When CaAg2 in Imma (under biaxial strain of -3% in the (010) plane) is calculated with r²SCAN, the volume is 22.3 Å³/atom. As measured, unstrained CaAg2 (Imma) has a volume of 23.05 Å³/atom (diffraction). When Ruddlesden–Popper K2SrTa2O7 (at a pressure of 6 GPa) is calculated with PET-OMAD-S (machine-learned potential), the volume is 13.5 Å³/atom. In the lab, K2SrTa2O7 (I4/mmm) at ambient pressure shows a volume of 14.42 Å³/atom (diffraction). We ran PBEsol on BeZnSe2 in R-3m and found that its volume is 16.3 Å³/atom. When 1T-NbTe2 in P-3m1 (at 1 GPa) is calculated with r2SCAN+D3(BJ), the volume is 26.2 Å³/atom. Measurements on NbTe2 (C2/m) at ambient pressure find a volume of 26.20 Å³/atom (diffraction). We ran AM05 on BaCuIn3 in Pm-3m and found that its volume is 27.2 Å³/atom. When ordered In0.5Al0.5P in I-42d (under biaxial strain of +1.5% in the (001) plane) is calculated with r²SCAN, the volume is 23.2 Å³/atom. We ran PBEsol on Ti2VSi2 in P4/mbm (ε_[110] = -0.5%, uniaxial) and found that its volume is 14.1 Å³/atom. When elemental phosphorus in R-3m (at a pressure of 6 GPa) is calculated with r2SCAN+D3(BJ), the volume is 19.0 Å³/atom. Experiment gives P (Cmce) at ambient pressure a volume of 19.03 Å³/atom (293 K, diffraction). When rocksalt hafnium(III) nitride in Fm-3m (ε_[111] = -2.4%, uniaxial) is calculated with r²SCAN, the volume is 11.5 Å³/atom. Experimentally, unstrained HfN (Fm-3m) has a volume of 11.53 Å³/atom (diffraction). We ran PET-OMAD-S (machine-learned potential) on Hf5TiS6 in P-62m (under biaxial strain of +2% in the (0001) plane) and found that its volume is 16.8 Å³/atom. We ran rMS-RPBEl on WZnAl2 in I-4m2 (at a pressure of 15 GPa) and found that its volume is 13.5 Å³/atom. When HfSeH2 in R-3m (-1% biaxial strain in the (0001) plane) is calculated with rev-vdW-DF2, the volume is 12.5 Å³/atom. We ran vdW-DF2 on Sn2SSe in I41/amd (at 2 GPa) and found that its volume is 28.2 Å³/atom. We ran Tersoff (force field) on GeSi5 in P3m1 (at a pressure of 0.5 GPa) and found that its volume is 20.3 Å³/atom. We ran OFR2 on MgTiZnPt in F-43m and found that its volume is 15.3 Å³/atom. When Cd2AsI in I-42d (at a pressure of 3 GPa) is calculated with PBEsol, the volume is 30.5 Å³/atom.